Crystal; Symmetry; System; Method; Remark; Result; measured
Zn4GeSiO8; No. 156; -; r2SCAN; -; "density 5.307 g/cm³; mean distance to the nearest neighbour 1.812 Å; lattice constant a 5.992 Å; lattice constant c 4.933 Å; mean distance from the Zn site to its 6 nearest neighbours 2.138 Å"; -
beta-GaAlO3; -; -; PBE; -; "density 4.968 g/cm³; mean distance to the nearest neighbour 1.851 Å; lattice constant a 10.86 Å; lattice constant b 2.949 Å; lattice constant c 6.277 Å; β of the conventional cell 105.8 °"; -
Cd2Sb2O7; No. 227; +3% strain applied along the [001] axis; PBEsol; -; "density 6.912 g/cm³; mean distance to the nearest neighbour 2.057 Å; shortest distance from Cd to its first shell of neighbours 2.246 Å; longest distance from Cd to its first shell of neighbours 2.246 Å; mean transverse strain -0.835 %"; -
ordered Mg0.6Zn0.4Se; No. 12; -; PBEsol; -; "density 5.096 g/cm³; mean distance to the nearest neighbour 2.662 Å; lattice constant a 12.62 Å; lattice constant b 3.807 Å; lattice constant c 9.326 Å; β of the conventional cell 119.4 °"; -
cubic BaTiO3; Pm-3m; +1.5% uniaxial strain along [110]; PBEsol; -; "density 6.082 g/cm³; mean distance to the nearest neighbour 2.156 Å; shortest distance from O to its first shell of neighbours 1.983 Å; longest distance from O to its first shell of neighbours 2.004 Å; mean transverse strain -0.330 %"; unstrained BaTiO3 (cubic, Pm-3m): density 6.017 g/cm³ (above 393 K)
NaMgNdHg; F-43m; +2% uniaxial strain along [001]; PBEsol; not the ground state; "density 6.220 g/cm³; mean distance to the nearest neighbour 3.240 Å; shortest distance from Nd to its first shell of neighbours 3.240 Å; longest distance from Nd to its first shell of neighbours 3.240 Å; mean transverse strain -0.844 %"; -
Ta2O5; No. 65; -; PBEsol; -; "density 7.613 g/cm³; mean distance to the nearest neighbour 1.933 Å; lattice constant a 3.839 Å; lattice constant b 13.01 Å; lattice constant c 3.860 Å; shortest distance from Ta to another atom 1.900 Å"; Ta2O5 (rhombic): density 8.2 g/cm³
MnNBr; No. 187; -; rVV10; not the ground state; "density 4.377 g/cm³; mean distance to the nearest neighbour 2.129 Å; lattice constant a 3.534 Å; lattice constant c 10.45 Å; mean distance from the Mn site to its first shell of neighbours 2.784 Å"; -
TlAsSn2N4; I-4; at 4 GPa; PBEsol; -; "density 7.820 g/cm³; mean distance to the nearest neighbour 2.064 Å; mean distance from the Sn site to its 4 nearest neighbours 2.434 Å"; -
α-GaN; -; -; LDA; -; "density 6.268 g/cm³; mean distance to the nearest neighbour 1.930 Å; lattice constant a 3.156 Å; lattice constant c 5.144 Å; mean distance from the Ga site to its 4 nearest neighbours 1.931 Å"; density 6.15 g/cm³ (wurtzite), a = 3.189, c = 5.185 Å (300 K)
TaSiCSn; No. 31; -; PBEsol; -; "density 9.193 g/cm³; mean distance to the nearest neighbour 2.199 Å; lattice constant a 3.104 Å; lattice constant b 9.137 Å; lattice constant c 4.327 Å; mean distance from the Ta site to its first shell of neighbours 2.874 Å"; -
WTaS4; No. 187; -; PBE+D3(BJ); -; "density 7.544 g/cm³; mean distance to the nearest neighbour 2.436 Å; lattice constant a 3.228 Å; lattice constant c 12.03 Å; mean distance from the W site to its 6 nearest neighbours 2.422 Å"; -
PbGeO2; No. 36; -; rev-vdW-DF2; -; "density 7.823 g/cm³; mean distance to the nearest neighbour 1.996 Å; lattice constant a 4.871 Å; lattice constant b 5.042 Å; lattice constant c 10.78 Å; mean distance from the Pb site to its 4 nearest neighbours 2.461 Å"; -
WNb2TaP4; No. 160; -; PBE; -; "density 8.506 g/cm³; mean distance to the nearest neighbour 2.470 Å; lattice constant a 3.617 Å; lattice constant c 34.87 Å; mean distance from the P site to its 6 nearest neighbours 2.552 Å"; -
GaSb; No. 166; -; PBEsol; doubtful: the k-mesh, or the interpolation on it, may be too coarse; "density 6.942 g/cm³; mean distance to the nearest neighbour 3.143 Å; lattice constant a 3.234 Å; lattice constant c 15.17 Å; mean distance from the Ga site to its 12 nearest neighbours 3.188 Å"; GaSb (zincblende, F-43m): density 5610 kg/m³ (298 K)
CaH2; No. 225; at 16 GPa; PBE; -; "density 2.217 g/cm³; mean distance to the nearest neighbour 2.171 Å; shortest distance from Ca to another atom 2.171 Å"; CaH2 (orthorhombic, Pnma) at ambient pressure: density 1.902 g/cm³
BaPtCd; P-6m2; -; PBEsol; -; "density 8.850 g/cm³; mean distance to the nearest neighbour 2.963 Å; lattice constant a 4.682 Å; mean distance from the Cd site to its 3 nearest neighbours 2.703 Å"; -
Co4N; Pm-3m; -; PBEsol; -; "density 8.389 g/cm³; mean distance to the nearest neighbour 1.987 Å; lattice constant a 3.670 Å; mean distance from the Co site to its first shell of neighbours 2.342 Å"; a = 3.738 Å
Cd3S2Se; No. 5; -; PBE+D3(BJ); -; "density 6.037 g/cm³; β of the conventional cell 90.17 °"; -
Bi2Sc2Te3; No. 166; -; PBE+D3(BJ); -; "density 7.202 g/cm³; mean distance to the nearest neighbour 2.973 Å; lattice constant a 3.875 Å; lattice constant c 47.38 Å; mean distance from the Te site to its first shell of neighbours 2.993 Å"; -
ordered ZnS0.5Se0.5; No. 166; -; PBEsol; -; "density 5.896 g/cm³; mean distance to the nearest neighbour 2.554 Å; lattice constant a 3.625 Å; lattice constant c 35.90 Å; mean distance from the Zn site to its 6 nearest neighbours 2.573 Å"; -
InSi2TaO8; I-4m2; -; PBE; -; "density 6.062 g/cm³; mean distance to the nearest neighbour 1.729 Å; lattice constant a 6.602 Å; lattice constant c 6.032 Å; mean distance from the In site to its 8 nearest neighbours 2.257 Å"; -
PbSi2CGe2; No. 44; -; PBEsol; -; "density 5.536 g/cm³; mean distance to the nearest neighbour 2.222 Å; lattice constant a 3.084 Å; lattice constant b 3.736 Å; lattice constant c 21.90 Å; mean distance from the Pb site to its 2 nearest neighbours 2.430 Å"; -
Ba2LiSbO4; P4/mmm; -; PBEsol; -; "density 5.180 g/cm³; mean distance to the nearest neighbour 2.207 Å; lattice constant a 4.270 Å; lattice constant c 8.218 Å; mean distance from the Sb site to its 6 nearest neighbours 2.176 Å"; -
Ni9PtCo2; No. 123; -; PBEsol; -; "density 10.76 g/cm³; mean distance to the nearest neighbour 2.441 Å; lattice constant a 3.519 Å; lattice constant c 10.48 Å; mean distance from the Co site to its 12 nearest neighbours 2.457 Å"; -
ZrSi5C5Sn; P3; -; PBE; -; "density 4.445 g/cm³; mean distance to the nearest neighbour 2.008 Å; lattice constant a 5.825 Å; lattice constant c 5.217 Å; mean distance from the Zr site to its 4 nearest neighbours 2.551 Å"; -
PtAs2; No. 164; P31m symmetry prior to optimization; PBE+D3(BJ); -; "density 10.58 g/cm³; mean distance to the nearest neighbour 2.531 Å; lattice constant a 3.573 Å; lattice constant c 4.898 Å; shortest distance from Pt to another atom 2.531 Å"; PtAs2 (pyrite, Pa-3): density 10.778 g/cm³ (298 K, X-ray diffraction)
W2CuPt; Pmm2; -; r2SCAN; -; "density 17.74 g/cm³; mean distance to the nearest neighbour 2.681 Å; lattice constant a 2.707 Å; lattice constant b 4.423 Å; lattice constant c 4.895 Å; mean distance from the Cu site to its 12 nearest neighbours 2.741 Å"; -
Na2LiNbO4; P-6m2; -; PBE; -; "density 3.356 g/cm³; mean distance to the nearest neighbour 2.048 Å; lattice constant a 3.515 Å; lattice constant c 9.703 Å; mean distance from the Nb site to its 5 nearest neighbours 1.966 Å"; -
WO3; No. 63; -; r2SCAN+D3(BJ); -; "density 6.037 g/cm³; lattice constant a 3.765 Å; lattice constant b 9.571 Å; lattice constant c 7.078 Å; mean distance from the W site to its 4 nearest neighbours 1.846 Å"; WO3 (γ, monoclinic, distorted ReO3 type, P21/c): density 7.21 g/cm³ (295 K)
CoPt3Ge2Si2; No. 6; -; PBEsol; -; "density 12.03 g/cm³; mean distance to the nearest neighbour 2.394 Å; lattice constant a 5.505 Å; lattice constant b 3.548 Å; lattice constant c 5.975 Å; β of the conventional cell 90.63 °"; -
LuIn3O6; R3; -; PBE; -; "density 7.632 g/cm³; mean distance to the nearest neighbour 2.161 Å; lattice constant a 5.587 Å; lattice constant c 14.86 Å; mean distance from the Lu site to its 6 nearest neighbours 2.231 Å"; -